DFT results

crystal  symmetry  case  method  remark  result  expt.
CsCrS₂O₈  P3̄  -  PBEsol+U  -  largest local magnetic moment (spin contribution) 2.891 μB  -
RbTiBr₃  P6₃/mmc  under biaxial strain of -1.6% in the (112̄0) plane  r²SCAN  doubtful: the k-mesh, or the interpolation on it, may be too coarse  largest local magnetic moment (spin contribution) 1.094 μB  -
PbMn₂F₆  P3̄1m  -  MS-PBEl  -  largest local magnetic moment (spin contribution) 4.614 μB  -
CoGaB2O6  R-3  spins alternating (0001) planes  r²SCAN  -  largest local magnetic moment (spin contribution) 1.882 μB  -
RuAu6Al  P4/mmm  -  GGA-PBEsol  -  largest local magnetic moment (spin contribution) 0.367 μB  -
H₂MnO₂  C2/m  -  SCAN  -  largest local magnetic moment (spin contribution) 4.553 μB  H2MnO2 (trigonal, P-3m1): ordered moment 4.9 μB (for Mn, 4.2 K)
MnCl₂  P2₁  at the lattice parameters of CrCl₂  rVV10  -  largest local magnetic moment (spin contribution) 4.426 μB  -
Ti₃VO₈  Pm  -  GGA-PBEsol  -  largest local magnetic moment (spin contribution) 0.863 μB  -
Nb3Ni2Si  Fd-3m  -  GGA-PBE  -  largest local magnetic moment (spin contribution) 0.000 μB  -
Cs2MnF6  P-3m1  -1% biaxial strain in the (0001) plane  GGA-PBEsol  -  largest local magnetic moment (spin contribution) 2.694 μB; MCA energy (positive for easy-axis anisotropy) 0.008 meV atom⁻¹; magnetocrystalline anisotropy energy per unit volume (positive values favor an easy axis) 0.072 MJ/m³; local orbital moment on the most magnetic species -0.024 μB; energy relative to the unstrained structure 0.914 meV atom⁻¹; direction-averaged in-plane stress σ_ip (positive for tension) -0.570 GPa  -
Au₂Co₂TeO₆  C2/m  -  MS2  -  largest local magnetic moment (spin contribution) 2.671 μB  -
TiMoTaO₆  P3̄1c  -  GGA-PBEsol  -  largest local magnetic moment (spin contribution) 2.090 μB  -
Li₂MoF₆  P312  under biaxial strain of -0.5% in the (0001) plane  r²SCAN  -  largest local magnetic moment (spin contribution) 1.705 μB; energy relative to the unstrained structure -14.35 meV atom⁻¹; direction-averaged in-plane stress σ_ip (positive for tension) -0.390 GPa  -
Cr₄ZrSe₈  P3̄m1  -  HSE  -  largest local magnetic moment (spin contribution) 3.066 μB  -
MnS  P4₂/mnm  at 5 GPa  HSE  -  largest local magnetic moment (spin contribution) 4.126 μB  MnS (α, Fm-3m) at ambient pressure: ordered moment 5 μB (for Mn, low temperature, neutron diffraction)
Na₃CrH₆  C2/m  under biaxial strain of -1% in the (001) plane  LDA  -  largest local magnetic moment (spin contribution) 2.865 μB  -
MnRh2WO8  Cmmm  -3.6% biaxial strain in the (100) plane  HSE  -  largest local magnetic moment (spin contribution) 2.960 μB  -
VSe₂  R3m  at 0.5 GPa  HSE06+D3(BJ)  -  largest local magnetic moment (spin contribution) 1.269 μB  -
LaCrO₃  Imma  -  r²SCAN  -  largest local magnetic moment (spin contribution) 2.462 μB  LaCrO3 (Pnma): ordered moment 2.8 μB (powder, for Cr, neutron diffraction)
Cu4P2O9  Pnma  -  HSE  -  largest local magnetic moment (spin contribution) 0.779 μB  -
Na₂BaMnP₂O₈  P3̄m1  -  PBEsol+SOC  -  largest local magnetic moment (spin contribution) 4.496 μB; max. abs. orbital moment on a single atom 0.000 μB  -
VPt₂S₆  R3̄  magnetic moments reversed on every other (0001) plane  HISS  doubtful: the run may have ended in a false, metastable or unconverged electronic or spin state  largest local magnetic moment (spin contribution) 1.807 μB  -
CrTeBr  C2/m  -  LDA  -  largest local magnetic moment (spin contribution) 3.042 μB  -
CrSBr  Pmmn  on the lattice of CrSCl  LDA  -  largest local magnetic moment (spin contribution) 2.635 μB  unstrained CrSBr (orthorhombic FeOCl-type, Pmmn): ordered moment 3.09 μB (for Cr, 1.8 K, neutron powder diffraction)